DFT results

formula	space group	case	theory	theoretical band gap [eV]	experiment
cubic ordered Mo0.75W0.25	Fm-3m, #225	-	hybrid DFT (HSE06)	0.0	-
monoclinic TeSe2	C2, #5	-	HSE06+D3	1.6	-
rhombohedral Ge3C	R-3m, #166	-	TM	0.0	-
manganese aluminium boride MAB phase	Cmmm, #65	(001) in-plane biaxial strain of +3%, no out-of-plane cell relaxation	DFT (LDA)	0.0	unstrained Mn2AlB2 (Cmmm): band gap 0 eV (metallic, no gap)
WZrSi2	P21/m	-	HSE12s	0.0	-
Zn4S3Te	Cm	-	DD-RSH-CAM	2.3	-
rhombohedral Ga4AlBN6	R3, #146	at p = 4 GPa	DD-PBE0+SOC	4.5	-
tetragonal Ga4SnSb2Te	I-42m, #121	at p = 4 GPa	DFT (r2SCAN)	0.8	-